La<sub>8</sub>O<sub>4</sub>Se<sub>3</sub>S<sub>5</sub> in P1; PBEsol; formation energy: -2.68 eV per atom
Pt<sub>2</sub>GeSi in P2<sub>1</sub>/m; RPBE (remark: doubtful: it includes the strain energy of another functional's geometry); formation energy: -0.50 eV per atom
Sn<sub>2</sub>W<sub>2</sub>S<sub>4</sub>TeSe<sub>3</sub> in P3m1; PET-OMAD-S (machine-learned potential) (remark: doubtful: it includes the strain energy of another functional's geometry); formation energy: -0.25 eV per atom
In<sub>2</sub>PSb in P3m1; PBEsol; formation energy: -0.07 eV per atom
Hf<sub>5</sub>ZrN<sub>6</sub>O<sub>3</sub> in Cm; MACE-MPA-0+D3(BJ) (machine-learned potential); formation energy: -2.33 eV per atom
TiW<sub>2</sub> in Cmmm; rev-vdW-DF2 (remark: doubtful: it includes the strain energy of another functional's geometry); formation energy: -0.03 eV per atom
HfSTe in P6<sub>3</sub>mc, nanosheet, 1 ML; PBE+D3(BJ); formation energy: -0.99 eV per atom
cotunnite-type zirconia; SevenNet-0 (machine-learned potential); formation energy: -3.27 eV per atom [lab value: ZrO2 (phase not stated): formation enthalpy = -1086 kJ/mol (298 K, nonstoichiometric compound)]
SnSiGe<sub>2</sub> in Cm; PET-OMAD-S (machine-learned potential); formation energy: 0.15 eV per atom
PtPd3Si2Ge2 in Cmc21; PBEsol; formation energy: -0.58 eV per atom
Bi<sub>2</sub>Sb<sub>4</sub>Se<sub>2</sub>Te<sub>7</sub> in Cm; SevenNet-0+D3(BJ) (machine-learned potential); formation energy: -0.22 eV per atom
CsRbMnHgF<sub>6</sub> in F-43m; PBEsol; formation energy: -2.37 eV per atom
andalusite (Al<sub>2</sub>SiO<sub>5</sub>); LAK (remark: doubtful: it includes the strain energy of another functional's geometry); formation energy: -3.25 eV per atom [lab value: formation enthalpy = -2590.3 kJ/mol (andalusite, 298 K)]
δ-hafnium nitride; PBEsol (remark: doubtful: it includes the strain energy of another functional's geometry); formation energy: -1.97 eV per atom [lab value: formation enthalpy = -374 kJ/mol (298 K)]
RbKSeBr<sub>3</sub>Cl<sub>3</sub> in R3m; PBE+D3 (remark: doubtful: it includes the strain energy of another functional's geometry); formation energy: -1.49 eV per atom
ScSbSe<sub>2</sub>Te in R3m, nanosheet, 1 ML; optB88-vdW; formation energy: -0.83 eV per atom
In<sub>2</sub>Ga<sub>2</sub>SeS<sub>3</sub>, nanosheet; PBE+D4 (remark: doubtful: it includes the strain energy of another functional's geometry); formation energy: -0.52 eV per atom
akimotoite (magnesium metasilicate) in R-3; PBE+D3 (remark: doubtful: it includes the strain energy of another functional's geometry); formation energy: -2.80 eV per atom [lab value: formation enthalpy = -1490 kJ/mol (ilmenite, 298 K)]
Mn<sub>4</sub>CoNi<sub>3</sub>Al<sub>4</sub>Si<sub>4</sub> in P-43m; PBEsol (remark: doubtful: it includes the strain energy of another functional's geometry); formation energy: -0.48 eV per atom
Hf6CoNi3Si6 in Cm; SevenNet-l3i5 (machine-learned potential); formation energy: -0.89 eV per atom
GeBi<sub>2</sub>Te<sub>4</sub> in R-3m, nanosheet, 1 ML; r²SCAN+rVV10; formation energy: -0.16 eV per atom
Sn<sub>3</sub>Si<sub>5</sub> in R3; PBE; formation energy: 0.29 eV per atom
HfTa<sub>2</sub>C<sub>3</sub> in P-3m1; SevenNet-0 (machine-learned potential); formation energy: -0.79 eV per atom
AlNbN<sub>2</sub>Br<sub>2</sub> in Pm, nanosheet, 1 ML; SevenNet-l3i5 (machine-learned potential) (remark: doubtful: it includes the strain energy of another functional's geometry); formation energy: -0.83 eV per atom
InTe (indium monotelluride) in R3m; r²SCAN+rVV10 (remark: doubtful: it includes the strain energy of another functional's geometry); formation energy: -0.43 eV per atom [lab value: InTe (I4/mcm): formation enthalpy = -17.2 kcal/mol (298 K)]
Hg<sub>3</sub>Mg<sub>3</sub>Se<sub>4</sub>S<sub>2</sub> in Cm; PBEsol; formation energy: -0.72 eV per atom
In<sub>2</sub>GaN<sub>3</sub> in P3m1; PBEsol+D3(BJ) (remark: doubtful: it includes the strain energy of another functional's geometry); formation energy: -0.35 eV per atom
WSeTe in R3m; PBE+rVV10L (remark: doubtful: it includes the strain energy of another functional's geometry); formation energy: -0.26 eV per atom
Sr-åkermanite (strontium magnesium disilicate); PBEsol; formation energy: -3.09 eV per atom [lab value: formation enthalpy = -921.74 kcal/mol (298 K)]
CoNiGeSi in Pmc2<sub>1</sub>; LDA (remark: doubtful: it includes the strain energy of another functional's geometry); formation energy: -0.50 eV per atom
BaSrZrTiO<sub>6</sub> in F-43m; PBE (remark: doubtful: it includes the strain energy of another functional's geometry); formation energy: -3.32 eV per atom
Y<sub>2</sub>Sc<sub>2</sub>AlN<sub>5</sub> in Cm; MACE-MPA-0 (machine-learned potential); formation energy: -1.59 eV per atom